Formula  Space group  Case  Theory  Remark  net spin moment [μB per atom]  experiment
trigonal Br6 In1 Mn1 V1  #149  -  GGA-PBEsol  -  0.8  -
orthorhombic CuSiO3 (copper(II) metasilicate)  #51  under biaxial strain of -1% in the (001) plane  r2SCAN+D3(BJ)  not the ground state  0.2  -
Heusler FeCo2Ge  -  under uniaxial strain of +1.6% in the [111] direction, other dimensions fixed  r2SCAN meta-GGA  -  1.5  unstrained FeCo2Ge (Fm-3m): saturation moment per atom = 1.525 μB (polycrystal, magnetometry)
Cs2MoF5  P4/mmm  -  r2SCANh  not the ground state  0.4  -
tetragonal As1 Ce1 O1 Ru1  #129  -  DFT-LDA  -  0.1  -
rhombohedral Na2 Ni1 O2  #166  -  DFT-LDA  -  0.3  -
VMoSe4  P-6m2  -  r2SCAN meta-GGA  -  0.2  -
rhombohedral Fe1 Na1 Se3  #148  -  LDA+U  -  0.0  -
cubic Cu1 Mn1 Pd2  #225  -  HSE06 hybrid DFT  -  1.2  -
trigonal Fe2 Ga2 S5  #164  -  DFT-LDA  not the ground state  0.8  -
orthorhombic Mn7 S3 Te4  #44  -  r2SCAN+rVV10  not the ground state  2.5  -
orthorhombic Ni2 V1  #63  -  AM05  -  0.2  -
rhombohedral Ge2 Nb1 O6 Ru1  #146  -  rVV10  -  0.1  -
monoclinic Au1 Ni4  #12  -  PBEsol+SOC  -  0.5  -
cubic Al1 O6 Ru1 Sr2  #225  under biaxial strain of +1% in the (001) plane  r2SCAN meta-GGA  not the ground state  0.3  -
cubic F6 Ni1 Zr1  #225  under biaxial strain of -0.75% in the (001) plane  AM05  -  0.2  -